Bi4As2Se3 (space group P-3m1, trigonal) / r2SCAN+D3(BJ) / lowest optical phonon frequency at Γ (imaginary shown as negative) 17.27 cm⁻¹
Ta7Pt (space group I4/mmm, tetragonal), uniaxial strain ∥ [100]: -1% / OFR2 / average DOS within approximately ±0.2 eV of the Fermi level 0.706 states/eV per atom
Sc2MnRu3Si4 (space group C222) / PBEsol (remark: doubtful: it relaxed to a cell whose proportions differ from the given one's by over 8%) / average DOS within approximately ±0.4 eV of the Fermi level 0.626 states/eV per atom / near-E_F spin polarization -13.83 % / G_Hill 64.20 GPa / Young's modulus (Voigt–Reuss–Hill average) 170.6 GPa / max. Γ phonon freq. (computed cell) 466.6 cm⁻¹ / max. atomic spin moment m_s 2.040 μB
Hf2PdAg (space group P4/mmm, tetragonal) / rev-vdW-DF2 / C11 135.8 GPa / C12 146.4 GPa / C13 128.8 GPa / C33 154.4 GPa / C44 35.57 GPa
Cd3SnSe4 (space group I-42m, tetragonal), uniaxial strain ∥ [100]: -1% / r2SCAN / V/N 31.0 A^3/atom
zinc-blende InP (space group F-43m) / BEEF-vdW / V/N 26.7 A^3/atom [experiment: volume 25.03 Å³/atom (diffraction)]
HP-clinoenstatite MgSiO3, under 2 GPa pressure / HSE06+BSE / 589 nm refractive index with excitonic contributions included 1.720 [experiment: MgSiO3 (enstatite) at ambient pressure: refractive index 1.65 (approximate average index)]
ZnAsI (space group Cmcm, orthorhombic) / LDA / V/N 28.1 A^3/atom
CuAgAl2C2O2Cl8 (space group P1, triclinic), under uniaxial strain of +1.5% in the [010] direction, other dimensions fixed / DD-RSH-CAM / theoretical direct gap E_g,dir 8.438 eV
Na2CuPS4 (space group I-42m, tetragonal) / HSEsol / theoretical direct gap E_g,dir 2.589 eV / orientationally averaged effective hole mass (harmonic average) 1.190 mₑ
Mn2AlPb (space group I4mm, tetragonal), same cell size and shape as Mn2AlGe / HSE06 / theoretical band gap 0.00 eV
Ga2Al3N5 (space group Imm2, orthorhombic), under 10 GPa pressure / PBEsol (remark: without LO-TO splitting) / maximum zone-center phonon frequency (no LO-TO splitting) 806 cm⁻¹
zinc-blende SiGe (space group F-43m, cubic), under uniaxial strain of +2.25% in the [110] direction, other dimensions fixed / GFN1-xTB (tight binding) / ΔE vs. the undeformed cell 4.586 meV per atom / σ (uniaxial, tension positive) 2.784 GPa
CaPtSiGe2 (space group I4mm, tetragonal) / r2SCAN / V/N 19.0 A^3/atom
WV3N4 (space group Pmm2, orthorhombic) / LDA (remark: doubtful: it includes the strain energy of another functional's geometry) / enthalpy of formation -1.63 eV atom⁻¹
Sr2CaSnSe4 (space group P2/m, monoclinic) / r2SCAN / V/N 29.0 A^3/atom